DFT results

Sr₂ZrTiO₆ (space group P4/mmm, No. 123); HSE06; calculated smallest direct gap 3.976 eV
ZrGeO4 (space group P21/c); PBEsol; calculated smallest direct gap 2.307 eV
ordered Ta₀.₂₅Nb₀.₇₅Bi (space group Pmm2, No. 25), +2% axial strain in the [001] direction; PBE; longest distance from Bi to its first shell of neighbours 2.900 Å; mean transverse strain -0.603 %
Zr2Mo2InTe8 (space group Imm2); MACE-MPA-0 (machine-learned potential); shear modulus (Hill average) 21.94 GPa; Young's modulus (Hill average) 56.03 GPa
SI (space group Aea2, No. 41), fixed SBr cell; rev-vdW-DF2; calculated smallest direct gap 1.203 eV
CdZnTe2 (space group R3m); revPBE+D3(BJ); calculated smallest direct gap 0.838 eV
chalcopyrite LiInSe₂ (space group I4̄2d, No. 122); PBEsol; bulk modulus 31 GPa
Mg5CdO6 (space group C2/m), +1.5% biaxial strain in the (001) plane, other dimensions held; PET-MAD-S 1.6 (machine-learned potential); energy relative to the unstrained cell 5.253 meV/atom; mean in-plane stress, positive in tension 5.401 GPa
Ti₂N₂O (space group Cmc2₁, No. 36), -1.5% axial strain in the [100] direction; r2SCAN; calculated smallest direct gap 2.525 eV
ordered AlAs₀.₅Sb₀.₅ (space group R3m, No. 160); PBE; calculated band gap 0.4 eV
Si-XII, P = 5 GPa; PET-OMAD-S (machine-learned potential); volume 17 Å³/atom; vs measured: Si (Fd-3m) at ambient pressure: volume 20.02 Å³/atom (diffraction)
SrPbZr₂O₆ (space group P4/mmm, No. 123); PBEsol (remark: doubtful: it includes the strain energy of another functional's geometry); formation energy -2.9 eV/atom
wurtzite MgTe (space group P63mc), +0.8% biaxial strain in the (11-20) plane; PBE; strain normal to the (11-20) plane -0.765 %
Ag₃Cu₃AlSn (space group Pm, No. 6); r2SCAN+D3(BJ) (remark: doubtful: it includes the strain energy of another functional's geometry); formation energy 0.0 eV/atom
zinc-blende ZnTe, (001)-plane biaxial strain: +2%; PBEsol; energy relative to the unstrained cell 3.571 meV/atom; mean in-plane stress, positive in tension 1.141 GPa
Rb₂PbCl₆ (space group Fm3̄m, No. 225); PBEsol (remark: without LO-TO splitting); highest zone-center phonon frequency 271 cm-1